MnIrCoGe (manganese iridium cobalt germanide) [F-43m], P = 6 GPa / LDA / volume per atom 12 A^3/atom
RhNaCs2I4Br2 [C2/m] / LDA / volume per atom 35 A^3/atom
Rb2Ra2O3 (rubidium radium oxide) [C2/m] / vdW-DF2 / volume per atom 29 A^3/atom
Sc-Co-Pb compound ScCo2Pb [Fm-3m] / rMS-RPBEl / volume per atom 16 A^3/atom
MgVPb [P4/nmm], at 4 GPa / r²SCAN / volume per atom 19 A^3/atom
Rh-Pt compound RhPt5 [C2/m] / HSE06 / volume per atom 15 A^3/atom
chalcopyrite copper indium disulfide, (001) biaxial strain, ε = +3% / r²SCAN+D3(BJ)-ATM / volume per atom 21 A^3/atom [experiment: unstrained CuInS2 (I-42d): volume = 21.20 Å³/atom (diffraction)]
InGa2PAs2 [Cm] / LDA / volume per atom 23 A^3/atom
ZrMo2N3 (zirconium molybdenum nitride) [P-6m2] / HSE06 / volume per atom 10 A^3/atom
SnSi7 [I-42m], at 2 GPa / r²SCAN / volume per atom 21 A^3/atom
Pb4SSe2Te [P4/mmm], (001) biaxial strain, ε = +1% / PET-MAD-S 1.6 (machine-learned potential) / volume per atom 31 A^3/atom
GePb3C3Sn [Amm2] / BEEF-vdW / volume per atom 22 A^3/atom
GdSnC (gadolinium tin carbide) [P4/nmm] / PBEsol / volume per atom 21 A^3/atom
Al3In5As4Sb4 [R3m] / PET-OMat-S (machine-learned potential) / volume per atom 31 A^3/atom
Zr3TaC4 [Cmmm] / PET-OMAD-S (machine-learned potential) / volume per atom 12 A^3/atom
Ga4NP2Sb [P3m1], under uniaxial strain of +1% in the [1-100] direction / PBEsol / volume per atom 20 A^3/atom
GaAlNb5Ta3Ge2 [P1] / r²SCAN+SOC / volume per atom 17 A^3/atom
Ba2InO4 [I4/mmm] / LDA / volume per atom 16 A^3/atom
N2SeS2O2 [C2/c], P = 1.5 GPa / r²SCAN+D3(BJ) / volume per atom 16 A^3/atom
Mg6TlGaN (magnesium thallium gallium nitride) [F-43m] / HSE06 / volume per atom 19 A^3/atom
RhSbSe [P213], P = 10 GPa / PET-OMat-S (machine-learned potential) / volume per atom 19 A^3/atom
BaNbSbO6 [Cm] / MACE-MPA-0+D3(BJ) (machine-learned potential) / volume per atom 16 A^3/atom
Pb3Mg2S4Se [R3m] / r²SCAN / volume per atom 30 A^3/atom
Ni4BC [P4/mmm] / PBEsol / volume per atom 9 A^3/atom
ZrRuNiSi2 [I-4m2] / PBEsol / volume per atom 14 A^3/atom
Hf3InN4 (hafnium indium nitride) [Pm-3m] / HSE06 / volume per atom 12 A^3/atom
InAlAsBi [P-4m2] / PET-MAD-S 1.6 (machine-learned potential) / volume per atom 30 A^3/atom
PtHf3Se6Te2 [P2/m] / vdW-DF-C09 / volume per atom 25 A^3/atom
SnHf2S2Se4 [P3m1], under uniaxial strain of -1% in the [11-20] direction / HSE06+D3(BJ) / volume per atom 23 A^3/atom
Ba-In compound BaIn2 [P6/mmm] / HSE06 / volume per atom 36 A^3/atom
MgCaO2 (magnesium calcium oxide) [R-3m], (0001) biaxial strain, ε = -1.6% / LDA / volume per atom 11 A^3/atom
Ga2Al2PAs3 [R3m] / r²SCAN / volume per atom 22 A^3/atom